Calculated properties

Crystal & Space group & Case & Method & Remark & Result & measured \\
\hline
KHgI3 & Pna21 & - & r2SCAN+rVV10 & without LO-TO splitting & ω_max(Γ) 150 cm⁻¹ & - \\
W2TeS3 & P3m1 & - & vdW-DF-cx & - & average volume per atom 19.3 Å³/atom & - \\
ZnAlON & P3m1, no. 156 & - & r2SCAN+rVV10 & - & formation energy -1.73 eV per atom & - \\
Sr2GeO4 & P21/c, no. 14 & - & the Bethe-Salpeter equation (on r2SCAN's bands) & - & BSE binding energy of the lowest singlet exciton 0.642 eV; energy of the lowest singlet exciton relative to the lowest triplet 225.9 meV; oscillator strength of the first bright exciton along its strongest polarization direction 1.3 per nm³; total oscillator strength of the first bright excitonic transition 0.42 per nm³; energy of the first non-dark singlet exciton relative to the lowest singlet 0.000 meV; energy offset ΔE of the lowest optically bright exciton from the lowest singlet state 0.000 meV & - \\
K3GaP2 & Ibam, no. 72 & bands: hse06, direction: fastest, kelvin: 300, field: 100, length: 50, mass: 0.35 & ensemble Monte Carlo (on r2SCAN's valleys corrected by HSE06, with an input set by hand) & with an input chosen by hand & peak electron drift velocity 0.89 10⁷ cm/s; field required for 90% of maximum electron velocity 120 kV/cm; field E_peak of maximum electron drift velocity 160 kV/cm; drop in electron drift velocity from its peak to its value at twice the peak field 26 %; electron vd (100 kV/cm) 0.73 10⁷ cm/s; ensemble-averaged electron energy at a field strength of 100 kV/cm 0.089 eV & - \\
SrCo2In9 & P6/mmm, no. 191 & - & GGA-PBEsol & - & average volume per atom 22.6 Å³/atom & - \\
AgIn2SbTe2 & I-4m2 & - & r²SCAN & - & rigidity modulus 16 GPa; E-modulus 43 GPa & - \\
Dy3GaO6 & Cmc21, no. 36 & - & r2SCAN0, of the electrons alone, at long wavelengths & - & n_max − n_min 0.032; RI 1.886 & - \\
CaV2O6 & C2/m, no. 12 & - & HSE & - & magnetization M 0.00 μB/atom & - \\
Li2ZnSnS4 & Pc & - & r²SCAN & - & theoretical bandgap 2.73 eV & band gap 2.87 eV (powder, diffuse reflectance) \\
La2Ni3Rh & R-3m, no. 166 & - & r²SCAN & - & formation energy -0.41 eV per atom & - \\
Sr7Au5 & C2/m & - & r²SCAN & - & D_calc 6.32 g/cm3; formation energy ΔEcp relative to the most competing phases 40 meV/atom; cohesive energy Ec 3.15 eV per atom; Fermi-level density of states 0.51 per eV per atom & - \\
ZrMn6GaSn5 & P-6m2, no. 187 & - & r²SCAN & - & bulk modulus 70 GPa & - \\
ThTi2O6 & C2/c, no. 15 & - & HSE06 with spin-orbit coupling & - & theoretical bandgap 4.88 eV & - \\
Mn6O11(OH) & Cc, no. 9 & - & r²SCAN & - & D_calc 4.88 g/cm3; formation energy ΔEcp relative to the most competing phases 13 meV/atom; cohesive energy Ec 4.87 eV per atom & - \\
Ru2Zn3Sn2 & Pnma, no. 62 & - & r2SCAN+rVV10 & - & formation energy -0.20 eV per atom & - \\
V4AlGeC2 & P-6m2, no. 187 & - & r²SCAN & - & formation energy -0.56 eV per atom & - \\
CsYCdSe3 & Cmcm & - & r2SCAN+rVV10 & - & D_calc 5.09 g/cm3; formation energy ΔEcp relative to the most competing phases -7 meV/atom; cohesive energy Ec 4.04 eV per atom & density 5.114 g/cm³ (orthorhombic, 153 K, calculated from X-ray cell) \\
LaSc2S4 & Cmcm, no. 63 & - & r²SCAN & - & formation energy -2.33 eV per atom & - \\
MnSbO4 & P21/c, no. 14 & temperature: 300, mass of: Sb, mass: 180.9 & Boltzmann equation in r2SCAN, with Sb's mass set to 180.9 & without scattering by spins & phonon thermal conductivity along the b axis at T = 300 K from r²SCAN Boltzmann transport calculations with the mass of one atomic species modified 15.18 W/(m K); c-axis lattice thermal conductivity at 300 K from the Boltzmann transport equation in r2SCAN with the atomic mass of one element altered 16.55 W/(m K) & - \\
CoPt3(221) surface & Pm-3m, no. 221 & - & r²SCAN & - & electron work function 5.08 eV & - \\
GaAlAsP & R3m & - & HSE06+D3 & - & theoretical lowest direct bandgap 2.27 eV; D_calc 4.02 g/cm3; formation energy ΔEcp relative to the most competing phases 34 meV/atom & - \\
MnCoGa2(103) surface & P4/mmm, no. 123 & - & r²SCAN & - & E_surf 1.42 J m-2 & - \\
LaIn3S6 & P21/m, no. 11 & - & perturbation theory (r2SCAN) & - & high-frequency dielectric constant used as input to AMSET 7.6 & - \\